Computed values

EAM (force field) gives fcc palladium a shear modulus (Hill average) of 49.37 GPa, a Young's modulus (Hill average) of 136.6 GPa, an elastic constant C11 of 232.8 GPa, an elastic constant C12 of 175.7 GPa, an elastic constant C44 of 71.29 GPa and a Poisson's ratio (Hill average) of 0.383. Measurements on it find a shear modulus of 48.1 GPa (293 K), a Young's modulus of 115 GPa (fcc, 293 K, static), a C11 of 234.1 GPa (0 K, low-temperature limit), a C12 of 176 GPa (single crystal, 300 K), a C44 of 71.7 GPa (fcc, 298 K) and a Poisson's ratio of 0.39 (fcc).

PET-MAD-S 1.6 (machine-learned potential) gives Ga3AlN3P in P3m1 a shear modulus (Hill average) of 78.05 GPa, a Young's modulus (Hill average) of 199.8 GPa, an elastic constant C11 of 249.1 GPa, an elastic constant C12 of 98.02 GPa, an elastic constant C13 of 90.14 GPa and an elastic constant C33 of 309.3 GPa.

MACE-MPA-0 (machine-learned potential) gives NaLaHf2O6 in #123 a shear modulus (Hill average) of 79.46 GPa, a Young's modulus (Hill average) of 206.8 GPa, an elastic constant C11 of 318.4 GPa, an elastic constant C12 of 79.98 GPa, an elastic constant C13 of 108.8 GPa and an elastic constant C33 of 331.5 GPa.

DFT (PBEsol) gives Ga4P2AsSb in Cm a shear modulus (Hill average) of 43.51 GPa, a Young's modulus (Hill average) of 108.2 GPa, a Poisson's ratio (Hill average) of 0.244, a Vickers hardness (empirical estimate) of 6.569 GPa and a longitudinal speed of sound in a polycrystal of 5.105 km/s.

DFT (PBEsol) gives scandium aluminate (ScAlO3) in #74 a shear modulus (Hill average) of 90.33 GPa, a Young's modulus (Hill average) of 236.2 GPa, a Poisson's ratio (Hill average) of 0.308, a longitudinal speed of sound in a polycrystal of 8.798 km/s and a transverse speed of sound in a polycrystal of 4.637 km/s. In the lab, ScAlO3 (Pnma) shows a transverse speed of sound of 4.86 km/s (polycrystal, bulk density 4.15 g/cm3). In the lab, ScAlO3 (perovskite, Pnma) shows a shear modulus of 140 GPa (isotropic aggregate value) and a longitudinal speed of sound of 10.08 km/s (isotropic aggregate).

PET-MAD-S 1.6 (machine-learned potential) gives BaSrF2Cl2 in #166 a shear modulus (Hill average) of 8.50 GPa, a Young's modulus (Hill average) of 23.33 GPa, an elastic constant C11 of 48.24 GPa, an elastic constant C12 of 31.57 GPa, an elastic constant C13 of 25.60 GPa and an elastic constant C33 of 28.87 GPa.

PET-OMat-S (machine-learned potential) predicts that zinc-blende indium phosphide in #216 has a shear modulus (Hill average) of 30.76 GPa, a Young's modulus (Hill average) of 78.45 GPa and an energy relative to the wurtzite structure of -2.23 meV/atom. As measured, InP (F-43m) has a shear modulus of 33 GPa and a Young's modulus of 86 GPa.

r2SCAN meta-GGA predicts that Li2IBr in #123 has a shear modulus (Hill average) of 15.54 GPa, a Young's modulus (Hill average) of 38.29 GPa, an elastic constant C11 of 45.85 GPa, an elastic constant C12 of 10.30 GPa and an elastic constant C13 of 14.73 GPa.

PET-OMat-S (machine-learned potential) gives Sc4Os2InAl in #47 a shear modulus (Hill average) of 53.96 GPa and a Young's modulus (Hill average) of 137.3 GPa.

SevenNet-0 (machine-learned potential) predicts that LuYAl2O6 in #164 has a shear modulus (Hill average) of 80.75 GPa, a Young's modulus (Hill average) of 210.1 GPa, an elastic constant C11 of 246.9 GPa, an elastic constant C12 of 123.2 GPa, an elastic constant C13 of 143.2 GPa and an elastic constant C33 of 275.6 GPa.

rigid-ion Morse (force field) predicts that SnSiO4 in F-43m has a shear modulus (Hill average) of 23.36 GPa, a Young's modulus (Hill average) of 64.89 GPa, an elastic constant C11 of 113.3 GPa, an elastic constant C12 of 89.58 GPa, an elastic constant C44 of 36.68 GPa and a Poisson's ratio (Hill average) of 0.389.

PET-OMAD-S (machine-learned potential) gives Y4Pd4InBi in #83 a shear modulus (Hill average) of 32.64 GPa, a Young's modulus (Hill average) of 86.87 GPa, an elastic constant C11 of 126.5 GPa, an elastic constant C12 of 65.93 GPa, an elastic constant C13 of 68.77 GPa and an elastic constant C33 of 110.9 GPa.

CHGNet 0.3.0 (machine-learned potential) gives FeNiO2 in C2/m (remark: doubtful: it relaxed to a cell whose proportions differ from the given one's by over 8%) a shear modulus (Hill average) of 36.41 GPa, a Young's modulus (Hill average) of 96.79 GPa, a Poisson's ratio (Hill average) of 0.329, a longitudinal speed of sound in a polycrystal of 4.829 km/s, a transverse speed of sound in a polycrystal of 2.437 km/s and an elastic Debye temperature of 378.5 K.

MACE-MPA-0 (machine-learned potential) predicts that TaTi2N3 in #187 has a shear modulus (Hill average) of 133.0 GPa, a Young's modulus (Hill average) of 349.8 GPa, an elastic constant C11 of 608.9 GPa, an elastic constant C12 of 203.9 GPa, an elastic constant C13 of 125.4 GPa and an elastic constant C33 of 704.2 GPa.

MACE-MPA-0 (machine-learned potential) predicts that Nb3MoRu5Co3 in #25 has a shear modulus (Hill average) of 75.43 GPa, a Young's modulus (Hill average) of 203.7 GPa, a Poisson's ratio (Hill average) of 0.350, a longitudinal speed of sound in a polycrystal of 5.648 km/s, a transverse speed of sound in a polycrystal of 2.714 km/s and an elastic Debye temperature of 374.5 K.

DFT (PBEsol) gives LaOCl in P4/nmm a shear modulus (Hill average) of 38.27 GPa, a Young's modulus (Hill average) of 98.99 GPa, an elastic constant C11 of 145.1 GPa, an elastic constant C12 of 51.62 GPa and an elastic constant C13 of 57.96 GPa.